Simulation summary

compound; symmetry; case; functional; remark; result; measured
Ni9Ir2Cr; P4/mmm, #123; -; SevenNet-l3i5 (machine-learned potential); -; bulk modulus 232 GPa; -
ordered Sn0.625Ge0.375O; P4mm, #99; -; HSE06@PBE; -; calculated band gap 1.01 eV; -
Al3Mn3SiGe2; Aem2, #39; -; MS2; doubtful: it includes the strain energy of another functional's geometry; energy relative to the Fmm2 order -2.111 meV/atom; -
C4H14Cl2CoN2O6; P21/c, #14; -; r2SCAN; -; energy of formation -0.76 eV/atom; -
Cd6S5Se; R3m, #160; -; PET-OMAD-S (machine-learned potential); -; "shear modulus (Hill average) 16.18 GPa; Young's modulus (Hill average) 44.44 GPa; elastic constant C11 82.38 GPa; elastic constant C12 50.61 GPa; elastic constant C13 42.60 GPa; elastic constant C33 91.68 GPa"; -
C4H10N2S4; P21/c; -; rVV10; -; lowest optical phonon at the zone centre (negative if imaginary) 44.83 cm⁻¹; -
VNb2ZrN4; P2/m, #10; spin-polarized, FM; TM; -; "density of states within about 0.4 eV of the Fermi level 0.490 states/eV per atom; spin polarisation near the Fermi level 23.88 %; largest spin moment on one atom 1.618 μB"; -
Ni3CoCaO8; R-3m, #166; -; rev-vdW-DF2; doubtful: it includes the strain energy of another functional's geometry; energy of formation -1.39 eV/atom; -
Ca2Ni3As; R-3m; -; r2SCAN+rVV10; -; density of states within about 0.2 eV of the Fermi level 0.540 states/eV per atom; -
GaAlNSb; P3m1; -; PBEsol; -; "density of states within about 0.2 eV of the Fermi level 0.376 states/eV per atom; mean Fermi velocity 5.436 10⁵ m/s"; -
MgPb5Se3Te3; P3m1, #156; biaxial ε∥ = -1.5%, (11-20) plane; GFN1-xTB (tight binding); -; volume 26.7 Å³/atom; -
LaO2; C2/m, #12; -; r2SCAN; -; volume 15.5 Å³/atom; -
Cd3Pb3SSe5; P3m1, #156; -; WC; -; calculated band gap 0.69 eV; -
wurtz-stannite ZnCu2SiS4; -; +0.75% uniaxial strain parallel to [001]; DD-r2SCANH; -; "calculated smallest direct gap 2.780 eV; median energy of the optical transitions 7.303 eV"; unstrained ZnCu2SiS4 (wurtz-stannite, Pmn21): smallest direct gap = 3.48 eV (single crystal, E parallel to c, extrapolated to 0 K, piezoreflectance)
CoIr3Ru2; Amm2, #38; +2% uniaxial strain parallel to [100]; LDA; -; "density of states within about 0.2 eV of the Fermi level 1.134 states/eV per atom; spin polarisation near the Fermi level 1.51 %; largest spin moment on one atom 0.630 μB"; -
AuBr3; R-3m, #166; -; PET-OMat-S (machine-learned potential); -; volume 31.9 Å³/atom; AuBr3 (P21/c): volume = 30.66 Å³/atom (diffraction)
rhombohedral S; R-3, #148; biaxial ε∥ = +0.75%, (0001) plane; LDA; -; "hole mass (harmonic mean over directions) 1.817 m_e; energy relative to the unstrained cell 0.326 meV/atom; mean in-plane stress, positive in tension 0.397 GPa"; -
As2TeSeBr2; Pm; -; PET-OMat-S+D3(BJ) (machine-learned potential); without LO-TO splitting; top optical phonon 239 cm-1; -
SnNbS2Se2; P-3m1, #164; -; rev-vdW-DF2+SOC; -; density of states within about 0.2 eV of the Fermi level 0.379 states/eV per atom; -
La3BaTe4; Cmmm, #65; -; PBEsol; -; density of states within about 0.2 eV of the Fermi level 0.592 states/eV per atom; -
PbCoIrO6; P312, #149; -; PBEsol; -; volume 12.1 Å³/atom; -
Al5Pt2Ti; I4/mmm, #139; -2.4% uniaxial strain parallel to [100]; HSE06; -; volume 15.0 Å³/atom; -
Cr3Si-type AlNb3; -; -1.5% uniaxial strain parallel to [001]; r2SCAN; -; "density 7.309 g/cm³; mean distance to the nearest neighbour 2.631 Å; shortest distance from Al to its first shell of neighbours 2.881 Å; longest distance from Al to its first shell of neighbours 2.903 Å; mean transverse strain 0.601 %"; unstrained AlNb3 (A15, Pm-3n): density = 7.3 g/cm³
Zn2AgBa; R-3m, #166; -; LDA+SOC; -; volume 23.5 Å³/atom; -